| Compound | Space group | Case | Functional | Mean atomic volume [Å3/atom] | experiment |
|---|---|---|---|---|---|
| C36 Laves phase Co₂Ti | - | - | MACE-MPA-0 (machine-learned potential) | 12.5 | Co2Ti (Fd-3m): volume = 12.55 Å³/atom (diffraction) |
| CoCu | P4/nmm | - | GGA-PBEsol | 10.9 | - |
| Ga4AlAs4Sb | Imm2 | -2.4% uniaxial strain along [001] | GGA-PBE | 24.6 | - |
| KLaO₆Sn₂ | P4/mmm | - | GGA-PBEsol | 13.9 | - |
| GeO₈Si₃ | P2 | - | GGA-PBEsol | 8.0 | - |
| rock-salt HfC | Fm-3m | +2% uniaxial strain along [001] | PET-MAD-S 1.6 (machine-learned potential) | 12.7 | - |
| Hg₂Se₃TeZn₂ | Pm | at 6 GPa | PET-MAD-S 1.6+D3(BJ) (machine-learned potential) | 24.4 | - |
| S₃W | Pm3̄m | under biaxial strain of +3% in the (001) plane | GGA-PBEsol | 26.3 | - |
| AlInO₃ | R32 | under biaxial strain of -1% in the (101̄0) plane | GGA-PBEsol | 10.4 | - |
| Cu₂PdSn | Fm3̄m | - | DFT-LDA | 14.1 | - |
| O₄TiV | I4̄m2 | uniaxial strain ε = -0.5% along [001] | GGA-PBE | 11.3 | - |
| PdCu7 | Pmm2 | - | GGA-PBEsol | 11.9 | - |
| O₂PbSeZr | P4/mmm | at 10 GPa | MACE-MPA-0 (machine-learned potential) | 18.0 | - |
| Ag₂InNi | P3m1 | at 2 GPa | PET-OMat-S (machine-learned potential) | 17.1 | - |
| AsGaInSb | Pmm2 | - | PET-OMat-S (machine-learned potential) | 29.9 | - |
| Rh2Sb | Fm-3m | - | r²SCAN | 18.0 | Rh2Sb (Pnma): volume = 15.89 Å³/atom (diffraction) |
| NiRuSi₂V₂ | R3m | - | SCAN | 14.2 | - |
| CoO₄V | Cmmm | - | GGA-PBE | 9.3 | - |
| VO2(B) | C2/m | - | MACE-MPA-0 (machine-learned potential) | 12.0 | volume = 11.42 Å³/atom (diffraction) |
| Ag₅CuSn₂ | P2₁/m | uniaxial strain ε = -1.2% along [001] | PET-OMat-S (machine-learned potential) | 18.6 | - |
| In2GaAlN4 | P3m1 | +0.5% biaxial strain in the (0001) plane | GFN1-xTB (tight binding) | 15.1 | - |
| ZrTiV2N4 | P2/m | - | MACE-MPA-0 (machine-learned potential) | 9.7 | - |
| Al₄As₄In₃P₃ | R3m | at 3 GPa | GFN1-xTB (tight binding) | 22.5 | - |
| CoSi | F4̄3m | - | revPBE | 16.6 | - |
| C₅Si₄Ta | P3m1 | - | r²SCAN | 11.1 | - |
| CsF₃Tl | Fm3̄m | - | MACE-MPA-0 (machine-learned potential) | 23.6 | - |
| C₂GeSi | P6̄m2 | uniaxial strain ε = +1% along [0001] | PBEsol+D3(BJ)-ATM | 14.0 | - |
| CsCl-type CoFe | - | - | AM05 | 10.9 | volume = 11.66 Å³/atom (diffraction) |
| HfO₆Pb₂Zr | P4/mmm | at 6 GPa | MACE-MPA-0+D3(BJ) (machine-learned potential) | 13.9 | - |
| CHf₃N₃Ti | P4mm | - | PET-OMAD-S (machine-learned potential) | 11.2 | - |
| BiFe₂LaO₆ | P4/mmm | - | GGA-PBEsol | 11.0 | - |
| AlGaN₂ | P3m1 | under biaxial strain of +1.5% in the (0001) plane | GGA-PBE | 11.4 | - |